| formula | space group | method | result | measured |
|---|---|---|---|---|
| TiBr2 | P-3m1 | DFT (r2SCAN) | lattice constant a 3.830 Å; lattice constant c 6.534 Å | a = 3.629, c = 6.492 Å (CdI2 type) |
| C15 ZrV2 | - | PBE0 | lattice constant a 7.535 Å | a = 7.439 Å (C15) |
| jadarite NaLiHSiB3O8 | - | r²SCANh | lattice constant a 6.731 Å; lattice constant b 13.775 Å; lattice constant c 7.657 Å; cell angle β 124.17 degrees | - |
| CsErZnSe3 | Cmcm | vdW-DF3-opt2 | lattice constant a 4.099 Å; lattice constant b 15.734 Å; lattice constant c 10.785 Å | a = 4.117, b = 15.816, c = 10.857 Å (153 K, diffraction, on the paper's own axes) |
| RbBiGeS4 | P21/c | BEEF-vdW | lattice constant a 6.795 Å; lattice constant b 7.056 Å; lattice constant c 18.374 Å; cell angle β 108.20 degrees | - |
| C15 NbCr2 | Fd-3m | AM05 | lattice constant a 6.865 Å | a = 6.99 Å |
| quartz-type GaAsO4 | - | r²SCAN+D3 | lattice constant a 4.951 Å; lattice constant c 11.398 Å | a = 4.993, c = 11.366 Å (293 K, diffraction) |
| perovskite KCoF3 | Pm-3m | rev-vdW-DF2 | lattice constant a 4.067 Å | a = 4.071 Å (cubic perovskite, X-ray diffraction) |